Calculated properties

compound  space group  case  theory  V/N [A^3/atom]  experiment
Na2SnS2Te  Imm2  -  DFT (PBEsol)  31.5  -
CdO  Fm-3m  -1% biaxial strain in the (110) plane  DFT (r2SCAN)  12.9  unstrained CdO (Fm-3m): volume = 12.95 Å³/atom (diffraction)
SnC  R3m  -  hybrid DFT (HSE06)  15.9  -
Sc$_{4}$P$_{3}$S  Cmmm  +1.6% biaxial strain parallel to (100)  DFT (PBEsol)  18.3  -
In$_{6}$AlGaPtO$_{8}$  F-43m  -  DFT (PBEsol)  14.6  -
Pt2S3Te  P-1  -  rev-vdW-DF2  20.4  -
Sc$_{2}$Ni$_{6}$B  Fm-3m  -  DFT (PBEsol)  11.6  -
Co$_{7}$AgCuSn$_{3}$  Imm2  -  MACE-MPA-0 (machine-learned potential)  13.8  -